[r2SCAN meta-GGA] Al2 B2 Ca1 O7 in R32: formation energy = -3.1 eV/atom
[r2SCAN meta-GGA] Cu2B2S3Se in C2, +1% biaxial strain in the (001) plane: lattice constant a = 10.54 Å, lattice constant b = 5.064 Å, lattice constant c = 5.085 Å, density = 4.510 g/cm³, mean distance to the nearest neighbour = 2.050 Å, shortest distance from Cu to its first shell of neighbours = 2.257 Å
[PET-MAD-S 1.6 (machine-learned potential)] Al1 In3 N3 Sb1 in Cm (remark: without LO-TO splitting): highest zone-center phonon = 613 cm-1
[r2SCAN meta-GGA] cadmium germanium diphosphide chalcopyrite, -1.5% uniaxial strain along [001]: volume = 22 Å³/atom [measured: unstrained CdGeP2 (I-42d): volume 22.15 Å³/atom (diffraction)]
[r2SCAN meta-GGA] SiO2 in Ibam: volume = 13 Å³/atom [measured: SiO2 (P3221): volume 13.03 Å³/atom (diffraction)]
[PET-OMat-S (machine-learned potential)] YIn2GaO6 in P-6m2: bulk modulus = 141 GPa
[r2SCAN meta-GGA] La4Pt2Cu5Ag in Fmm2: density of states within about 0.4 eV of the Fermi level = 0.616 states/eV per atom, highest zone-centre vibration of the computed cell = 197.2 cm⁻¹
[rVV10] Hf3 S1 Se3 Te2 in P3m1: elastic constant C33 = 41.25 GPa, elastic constant C44 = 10.83 GPa, Poisson's ratio (Hill average) = 0.242
[r2SCAN meta-GGA] Au1 Hf3 Pt2 in P4/mmm: density of states within about 0.2 eV of the Fermi level = 0.781 states/eV per atom
[PET-MAD-S 1.6 (machine-learned potential)] Al1 Pd1 Rh1 Zr1 in F-43m: volume = 16 Å³/atom
[DFT (PBEsol)] Cu1 Ga1 Ni1 Ru1 in F-43m: lowest optical phonon at the zone centre (negative if imaginary) = 181.7 cm⁻¹, electron-phonon coupling constant λ = 0.391, electrons' mean free path at 300 K = 5.096 nm
[HSE06 hybrid DFT] Ag2HgSiSeTe3 in Cm: calculated band gap = 0.9 eV
[r2SCAN meta-GGA] NaSr2TlCl6 in R3: lattice constant a = 7.474 Å, lattice constant c = 19.62 Å, density = 3.230 g/cm³, mean distance to the nearest neighbour = 2.889 Å
[r2SCAN meta-GGA] Al2 Pd1 Sr1 Zn1 in I4mm: formation energy = -0.5 eV/atom
[HSE06 hybrid DFT] Al2 Ga3 In3 N8 in P3m1: volume = 13 Å³/atom
[HSE06 hybrid DFT] Sc4AgAl3 in Pmmm: formation energy = -0.4 eV/atom
[SevenNet-l3i5 (machine-learned potential)] Ca1 Ge1 Ru2 Si1 in I4mm: shear modulus (Hill average) = 45.06 GPa, Young's modulus (Hill average) = 119.8 GPa, elastic constant C11 = 196.2 GPa, elastic constant C12 = 84.32 GPa, elastic constant C13 = 82.61 GPa, elastic constant C33 = 161.5 GPa
[DFT (PBEsol)] Cu1 V3 in Cmmm, at 5 GPa: density of states within about 0.2 eV of the Fermi level = 0.877 states/eV per atom, mean Fermi velocity = 3.367 10⁵ m/s
[r2SCAN meta-GGA] Al2 As1 B3 N4 in Imm2: density = 3.962 g/cm³, mean distance to the nearest neighbour = 1.770 Å, lattice constant a = 2.937 Å, lattice constant b = 2.944 Å, lattice constant c = 21.07 Å, mean distance from the As site to its 4 nearest neighbours = 1.969 Å
[WC] F6 Li1 Na1 Pd1 in P312 (remark: doubtful: it includes the strain energy of another functional's geometry): formation energy = -2.1 eV/atom
[DFT-LDA] Ba2TiSnSe6 in Fm-3m: formation energy = -1.1 eV/atom
[GW (G₀W₀@HSE06)] gallium monosulfide in R-3m, -1.5% uniaxial strain along [0001]: calculated smallest direct gap = 3.067 eV [measured: GaS (3-layer polytype, R-3m): band gap 2.55 eV (film, room-temperature photoluminescence)]
[r2SCAN meta-GGA] Br1 Cl3 Cs1 O1 V1 in P1, -2% biaxial strain in the (100) plane: lowest optical phonon at the zone centre (negative if imaginary) = 48.08 cm⁻¹
[PET-OMat-S (machine-learned potential)] ordered ScTe₀.₅Se₁.₅ in P1, -4.5% biaxial strain in the (010) plane: energy relative to the unstrained cell = 21.38 meV/atom, mean in-plane stress, positive in tension = -2.567 GPa